Computed values

Q: What does DFT-PBE give for ZnCdTe2 in P-4m2, no. 115 (ε_biax = +3.6% in the (001) plane)?
A: The total energy per atom referenced to zero strain is 12.25 meV per atom and the mean in-plane normal stress in the tension-positive convention is 1.594 GPa.

Q: What does B3PW91 give for SnSSe in P2_1/m, no. 11?
A: The calculated energy band gap is 1.7 eV.
As measured, SnSSe (alloy, P-3m1) has a band gap of 1.59 eV (nanostructure, diffuse reflectance).